DFT results

Al5PAs4 (Imm2) | GFN1-xTB (tight binding) | cell volume per atom 22 Å³/atom
rhombohedral ZrTaCoNi3 (R3m, no. 160) | r2SCAN | D(E) averaged from about 0.4 eV below to about 0.4 eV above EF 1.038 states/eV per atom
CuFeCl3I (P1) | r2SCAN (remark: not the ground state) | total magnetic moment per atom 0.8 Bohr magnetons per atom
rhombohedral LiSbSe2 (R-3m, no. 166) | PBEsol | lowest ω_opt(Γ) (< 0 if imaginary) 64.62 cm⁻¹
Y2Pd4In3 (P-3m1) | LDA (VWN) | D(E) averaged from about 0.2 eV below to about 0.2 eV above EF 0.466 states/eV per atom
monoclinic AgCdGaTe3 (Cm, no. 8), Cm site ordering, fraction of unlike pairs = 57% | PBEsol (remark: doubtful: it relaxed to a cell whose proportions differ from the given one's by over 8%) | relative energy taking the Cm atomic ordering with 71% unlike-species pairs as zero 2.234 meV/atom
tetragonal AlW4Mo5 (P4/mmm, no. 123) | PET-OMAD-S (machine-learned potential) | formation energy per atom 0.0 eV atom⁻¹
tetragonal YbAsO4 (ytterbium orthoarsenate) (I41/amd, no. 141), under uniaxial strain of -1.5% in the [001] direction | HSE12 (remark: 4f levels left out) | computed band gap 6.6 eV
trigonal PbGe2Se2Te (P3m1, no. 156) | SCAN (remark: doubtful) | reciprocal of the direction-averaged inverse hole effective mass 0.243 m₀
MgFeSn (P4/nmm), spins up-up-down-down | BLYP (remark: doubtful) | energy relative to the FM-initialized state 60.77 meV per Fe atom
tetragonal Co2B (dicobalt boride) (I4/mcm, no. 140), biaxially strained by +2.4% in the (001) plane | HSE06 | computed band gap 0.0 eV; vs observed: unstrained Co2B (I4/mcm): band gap = 0 eV (a metal, no gap)
tetragonal LuPdSn2 (P4/nmm, no. 129) | r2SCAN | lowest ω_opt(Γ) (< 0 if imaginary) 45.58 cm⁻¹
orthorhombic La2PdCuSi4 (Amm2, no. 38) | r2SCAN | D(E) averaged from about 0.2 eV below to about 0.2 eV above EF 0.269 states/eV per atom
L10 VRh | PET-OMat-S (machine-learned potential) | cell volume per atom 14 Å³/atom; vs observed: volume = 13.58 Å³/atom (diffraction)
post-perovskite gallia | HSE06 | computed band gap 3.3 eV; vs observed: Ga2O3 (C2/m): band gap = 4.8 eV
rhombohedral C4Cl3CoO4Si (R3, no. 146), under uniaxial strain of -0.75% in the [11-20] direction | r2SCAN+rVV10 | electron band mass 6.57 m₀